First-principles data

According to rev-vdW-DF2, monoclinic FeCl2 (C2/m) (+1.5% uniaxial strain along [010]) (remark: not the ground state) has a magnetic moment per atom of 0.00 μ_B/atom. In experiments on unstrained FeCl2 (R-3m), the saturation moment per atom is 1.467 μB (single crystal, in a saturating field, 4.2 K, saturation magnetisation above the metamagnetic transition).
At the DFT (PBE) level, tetragonal Au3Cl2Br (I4/mmm) (remark: without LO-TO splitting) shows an ω_max(Γ) of 160 1/cm.